Simulation summary

| compound | space group | method | result | experimental value |
|---|---|---|---|---|
| SbB3O6 | C2 | DFT-HSE06 | calculated minimum direct band gap 5.85 eV; calculated band gap including spin-orbit coupling 5.29 eV | - |
| Cd₂BaGe₂ | I4/mmm | r2SCAN+rVV10 | atomic volume 25 A^3/atom | volume 25.03 Å³/atom (298 K, diffraction) |